DFT results

crystal & space group & system & theory & remark & result & observed \\
\hline
Sr$_{2}$PdZn (11$\bar{2}$0) surface & R3m & 8.8 Å film & vdW-DF3-opt2 & doubtful: it includes the strain energy of another functional's geometry & surface energy 0.7 J/m² & - \\
TlI$_{3}$ (001) surface & Pnma & 9.6 Å film & r2SCAN & - & electron affinity 4.4 eV & - \\
Ca$_{3}$N$_{2}$ (10$\bar{1}$1) surface & P$\bar{3}$m1 & 17.8 Å film & SevenNet-l3i5+D3(BJ) (machine-learned potential) & - & surface energy 0.9 J/m² & - \\
RhCo$_{8}$ & I4/mmm & - & PBEsol & - & spin polarisation near the Fermi level -46.73 %; largest spin moment on one atom 1.648 μB & - \\
K$_{4}$MnCl$_{6}$ & Im$\bar{3}$m & neutral $\mathrm{v_{Mn}}$, 44-atom cell & mTASK & - & net spin moment of the cell 13 μB; largest spin moment on one atom 4.543 μB & - \\
Mg$_{4}$Pd$_{2}$GaAl (11$\bar{2}$0) surface & P$\bar{6}$m2 & 6.6 Å film & HSE06 & - & density of states within about 0.2 eV of the Fermi level 0.348 states/eV per atom & - \\
Pb$_{4}$S$_{3}$Se & Fmm2 & - & HSE06 & - & calculated widest gap near the Fermi level 0.650 eV; calculated gap between filled and empty levels 0.650 eV & - \\
CsRbPdS2 & Imm2 & (010) surface, 11.0 Å film & r2SCAN & - & surface energy 0.5 J/m² & - \\
potassium tetrachloroaurate(III) & P21/c, monoclinic & (001) surface, film 6.0 angstroms in thickness & PBEsol & - & calculated smallest direct gap 1.702 eV & - \\
Sr2PdNiAs4 & Pm & - & vdW-DF3-opt2 & - & density of states within about 0.4 eV of the Fermi level 0.388 states/eV per atom & - \\
Na$_{2}$GeSe$_{3}$ & P2$_{1}$/c & $\mathrm{P_{Se}}$ (site 2 of 3), 1 in 12 & HSE06 & - & calculated widest gap near the Fermi level 1.383 eV; calculated gap between filled and empty levels 1.383 eV; net spin moment of the cell 1 μB; largest spin moment on one atom 0.421 μB & undoped Na2GeSe3 (P21/c): band gap 2.6 eV (absorption edge in optical transmission) \\
LaCoAs$_{2}$ & P4/nmm & - & PBEsol & - & formation energy -0.9 eV per atom & - \\
Zr$_{5}$TiN$_{6}$ & P$\bar{3}$m1 & neutral $\mathrm{Ti_{Zr}}$ (site 1 of 3), 36-atom cell, from the pure elements & HSE06 & doubtful: it includes the strain energy of another functional's geometry & formation energy 0.4 eV & - \\
K$_{2}$S$_{2}$O$_{5}$ (010) surface & P2$_{1}$/m & 12.3 Å film & PBEsol & - & electron affinity 2.6 eV & - \\
Rb$_{2}$ZnP$_{2}$Se$_{6}$ & P$\bar{1}$ & $\mathrm{Cl_{Se}}$ (site 5 of 6), 1 in 24 & r2SCAN & doubtful: it relaxed to a cell whose proportions differ from the given one's by over 8% & substitution energy -0.1 eV & - \\
ScRhIn$_{5}$ & P4/mmm & $\mathrm{Y_{Sc}}$, 1 in 4 & AM05 & - & density of states within about 0.4 eV of the Fermi level 0.353 states/eV per atom & - \\
NiGeO3 & R-3 & (0001) surface, 18.2 Å film & PBEsol & - & net magnetic moment 0.4 μB per atom & - \\
CsAlTe$_{2}$ & I4/mcm & - & PBEsol & - & calculated band gap 1.8 eV & - \\
rock-salt PbTe & - & $\mathrm{Nb_{Pb}}$, 1 in 16 & TM & doubtful: the moment doesn't fit the electron count, so bands are partly filled on this k-mesh & net spin moment of the cell 2.871 μB; largest spin moment on one atom 1.919 μB & - \\
In$_{4}$NP$_{2}$As & P1 & $\mathrm{Ru_{In}}$ (site 3 of 4), 1 in 16 & PBEsol & - & substitution energy 1.9 eV & - \\
FeGeO$_{3}$ clinopyroxene (001) surface & - & 7.5 Å film & r2SCAN & - & net magnetic moment 0.8 μB per atom & - \\
Pd$_{8}$Al$_{2}$Sb (100) surface & C2/m & 6.6 Å film & SevenNet-l3i5 (machine-learned potential) & - & surface energy 1.6 J/m² & - \\
Sc$_{2}$CuGa$_{2}$ & P4/mbm & neutral $\mathrm{Ga_{Sc}}$, 30-atom cell & HISS & - & density of states within about 0.4 eV of the Fermi level 0.435 states/eV per atom & - \\
MgHf$_{2}$Zr & P4mm & $\mathrm{In_{Mg}}$, 1 in 9 & TM & doubtful: it includes the strain energy of another functional's geometry & substitution energy -1.1 eV & - \\
SrPbH$_{6}$ & R$\bar{3}$ & - & PBEsol & doubtful: two programs disagree under PBEsol & extinction coefficient at 589 nm 1.496 & - \\
NbMo$_{2}$ (110) surface & I4/mmm & 11.2 Å film & r2SCAN & doubtful & density of states within about 0.2 eV of the Fermi level 0.663 states/eV per atom & - \\
Ba$_{2}$SnGe (010) surface & Amm2 & 7.7 Å film & r²SCAN+rVV10 & - & work function 3.3 eV & - \\
Nb$_{2}$MoRu & Fm$\bar{3}$m & $\mathrm{Pb_{Mo}}$, 1 in 8 & MACE-MPA-0 (machine-learned potential) & - & substitution energy 2.3 eV & - \\
TiAu$_{2}$Al (110) surface & Fm$\bar{3}$m & 11.3 Å film & PBEsol & - & density of states within about 0.2 eV of the Fermi level 0.774 states/eV per atom & - \\
CaPb (110) surface & P4/mmm & 12.6 Å film & r²SCAN+rVV10 & doubtful & density of states within about 0.2 eV of the Fermi level 0.588 states/eV per atom & - \\
LaB$_{7}$C & P$\bar{6}$m2 & - & optPBE-vdW & - & formation energy 0.3 eV per atom & - \\
HfSnS$_{2}$Te$_{2}$ & P3m1 & neutral $\mathrm{Te_{Sn}}$ (next to 6 Te), 36-atom cell & HSE06+D3(BJ) & - & density of states within about 0.4 eV of the Fermi level 0.222 states/eV per atom & - \\